DFT results

Lu2HfSe4S [C2/m]
functional: r2SCAN+rVV10
magnetization M: 0.00 μB per atom

chalcopyrite CuInSe2 [I-42d]
functional: HSEsol
magnetization M: 0.00 μB per atom

Cs2AgLaF6 [Fm-3m]
functional: r²SCAN
magnetization M: 0.00 μB per atom

Cs2SnF6 [P-3m1]
functional: PBE
magnetization M: 0.00 μB per atom

TmNiBeSi [Cmc21]
functional: PBE
remark: 4f moments left out
magnetization M: 0.00 μB per atom

Ac2ThGeSe3 [Cc]
functional: r2SCAN+rVV10
magnetization M: 0.00 μB per atom

LuFe2O4 [P1]
functional: r2SCAN+U
magnetization M: 0.00 μB per atom
experimental value: LuFe2O4 (charge-ordered layered rhombohedral-derived, R-3m): saturation moment per atom = 0.4143 μB (magnetisation)

TlRh2SbO6 [R-3]
functional: r2SCAN+rVV10
magnetization M: 0.00 μB per atom